First-principles data

At the DFT-HSE06 level, Mg₅Zn₂O₇ (I4/mmm) shows a calculated smallest direct gap of 5.278 eV.
According to PBE0, YLu₃S₈ (P1) has a calculated smallest direct gap of 3.753 eV.
At the DFT-r2SCAN level, hexagonal trisodium phosphide shows a calculated smallest direct gap of 0.990 eV.
According to evGW@r2SCAN, ordered ZnS₀.₂₅Se₀.₇₅ (P3m1) (biaxially strained by -1% in the (0001) plane) has a calculated smallest direct gap of 3.092 eV.
As measured, unstrained CuInS2 (I-42d) has a band gap of 1.53 eV (bulk). At the DFT-HSE06 level, chalcopyrite CuInS2 (I-42d) (+2% biaxial strain in the (001) plane) shows a calculated smallest direct gap of 1.210 eV, a strain energy Es of 3.683 meV atom⁻¹ and a ⟨σ∥⟩ (tension positive) of 1.347 GPa.
At the DFT-PBEsol level, Si₃Ge₄ (R3̄m) shows a calculated smallest direct gap of 0.673 eV.
According to DFT-HSE06, Na₂AlGaS₄ (I4̄2m) has a calculated smallest direct gap of 4.226 eV.
As measured, Mg3NSb (Pm-3m) has a smallest direct gap of 1.3 eV (film, 295 K, optical absorption onset). At the DFT-HSE06 level, Mg₃NSb (Pm3̄m) (biaxially strained by +1.6% in the (001) plane) shows a calculated smallest direct gap of 1.403 eV.
According to DFT-r2SCAN, Ga₂CS (I4̄2d) has a calculated smallest direct gap of 2.048 eV.
In the lab, unstrained BeTe (zinc blende, F-43m) shows a smallest direct gap of 4.1 eV (300 K, optical reflection). According to DFT-HSE06, wurtzite beryllium telluride (biaxially strained by +0.75% in the (112̄0) plane) has a calculated smallest direct gap of 3.541 eV, a strain energy Es of 1.063 meV atom⁻¹ and a ⟨σ∥⟩ (tension positive) of 1.047 GPa.
According to DFT-HSE06, MgTiRhGa (F4̄3m) has a calculated smallest direct gap of 1.858 eV and a directionally averaged hole effective mass (harmonic mean) of 0.774 mₑ.
According to QSGW, LiN3 (R-3m) has a calculated smallest direct gap of 8.367 eV.